First-principles data

formula  symmetry  system  theory  remark  result  expt.
orthorhombic Cd2Hg2SeTe3  No. 38  -  PET-OMat-S (machine-learned potential)  -  B0 35 GPa  -
cubic InCo7  No. 225  -  PET-OMat-S (machine-learned potential)  -  modulus of rigidity (Hill average) 72.16 GPa; modulus of elasticity (Hill average) 189.4 GPa; stiffness matrix element C11 222.5 GPa; stiffness matrix element C12 140.9 GPa; stiffness matrix element C44 105.7 GPa; Poisson's ratio (Voigt–Reuss–Hill average) 0.312  -
tetragonal TiSi3C4  No. 115  -  GFN1-xTB (tight binding)  doubtful  electron effective mass 4.82 m0  -
monoclinic Sr2AgLi2NaS4  No. 8  -  r²SCAN+rVV10  doubtful: it includes the strain energy of another functional's geometry  enthalpy of mixing ΔH_mix from the Cm end members NaLi3Sr2S4 and NaAg3Sr2S4 5.373 meV per atom  -
tetragonal ZnMgBa4  No. 123  -  PBEsol  -  DOS near EF (about ±0.2 eV) 1.090 states/eV per atom; modulus of rigidity (Hill average) 10.42 GPa; modulus of elasticity (Hill average) 25.08 GPa; stiffness matrix element C11 28.45 GPa; stiffness matrix element C12 6.93 GPa; stiffness matrix element C13 8.50 GPa  -
trigonal GeSi6C  No. 156  -  HSE06  -  V/N 18 Å³ per atom  -
monoclinic HfLuGe4  No. 6  -  PBEsol  doubtful: it relaxed to a cell whose proportions differ from the given one's by over 8%  Debye temperature (elastic) 339.8 K  -
rhombohedral GaSb3Se4Te2  No. 160  -  r²SCAN+rVV10  -  DOS near EF (about ±0.2 eV) 0.055 states/eV per atom  -
tetragonal Al5Ru3  No. 99  -  PBEsol  -  min. optical phonon freq. at Γ (imag. as negative) 62.57 cm⁻¹; phonon-limited basal-plane resistivity at 300 K 25.78 μΩ cm; c-axis ρe-ph at 300 K 85.70 μΩ cm; λe-ph 0.867; 300 K electron mean free path 6.356 nm  -
Cs2AuCl  Fm-3m  -  LDA  -  V/N 33 Å³ per atom  -
triclinic TeSe3O  No. 1  -  PBEsol  -  B0 16 GPa  -
trigonal TaHf2S3Te3  No. 156  -  LDA  -  DOS near EF (about ±0.2 eV) 0.520 states/eV per atom  -
cubic Ru3HfB  No. 221  -  MACE-MPA-0 (machine-learned potential)  -  B0 241 GPa  -
trigonal CdPb2I6  No. 162  -  HSE06+D3  -  computed electronic band gap 3.2 eV  -
hexagonal Ca4N2ClI  No. 187  at a pressure of 4 GPa  r2SCAN  -  computed direct band gap 2.771 eV  -
Al4Ga2SbAs5  R3  -  r2SCAN  -  mh* (harmonic average over directions) 0.241 m0; ω_max(Γ) of the simulation cell 360.0 cm⁻¹; enthalpy of mixing ΔH_mix from the R3 end members Al2GaSb3 and Al2GaAs3 20.25 meV per atom  -
hexagonal AgScO2  No. 194  at a pressure of 12 GPa  evGW0@r²SCAN  -  computed electronic band gap 4.0 eV  AgScO2 (R-3m) at ambient pressure: optical gap 3.8 eV (powder, diffuse reflectance)
trigonal Ga2Al2SrBaO8  No. 147  -  PBEsol  -  εs 21  -
monoclinic Ca4Se2BrCl3  No. 8  -  PBEsol  -  V/N 28 Å³ per atom  -
LiMgTlF4  I4mm  -  SevenNet-l3i5 (machine-learned potential)  -  V/N 16 Å³ per atom  -
rhombohedral Sc2PbGeO6  No. 146  in the PbSc2SnO6 lattice  r²SCAN+rVV10  -  computed direct band gap 2.687 eV  -
cubic Al4Pt4VTa3  No. 215  -  HISS  -  computed electronic band gap 1.4 eV  -
tetragonal Al3Ni8C  No. 89  -  r2SCAN  -  density ρ 7.008 g cm⁻³; mean NN distance 2.174 Å; lattice parameter along the a axis 5.182 Å; lattice constant c 4.964 Å; mean bond length between the Ni site and its 12 nearest neighbours 2.546 Å  -
orthorhombic MnMg4Se2Te3  No. 44  in the Cd4MnSe2Te3 lattice  HSE06  -  computed electronic band gap 2.3 eV  -
zinc blende gallium nitride  -  -1.6% (001) biaxial strain  Stillinger-Weber (force field)  -  V/N 11 Å³ per atom  unstrained GaN (P63mc): volume 11.52 Å³/atom (diffraction)
rhombohedral TiZrNSe  No. 160  -  PET-OMat-S (machine-learned potential)  -  V/N 15 Å³ per atom  -
hexagonal AlMoTi2C2  No. 186  -  PBEsol  -  V/N 12 Å³ per atom  -
hexagonal GaMnO3  No. 194  -  PBEsol  -  net magnetization 0.8 Bohr magnetons per atom  -
orthorhombic Ir2Mn  No. 65  uniaxially strained by +3.6% along [010]  PBEsol  doubtful: two programs disagree under PBEsol  net magnetization 0.8 Bohr magnetons per atom  -
MgHf3N4  Pm-3m  -  PET-OMAD-S (machine-learned potential)  without LO-TO splitting  ω_max(Γ) 536 cm⁻¹  -
rhombohedral AuBa2P  No. 166  -  PBEsol  doubtful  εs 20  -
tetragonal CoAgCuBr4  No. 82  uniaxially strained by -1.5% along [110]  PBEsol+DMFT  -  maximum long-time d-shell magnetic moment in the paramagnetic phase 2.901 μB; largest unscreened (instantaneous) d-shell local moment 2.921 μB  -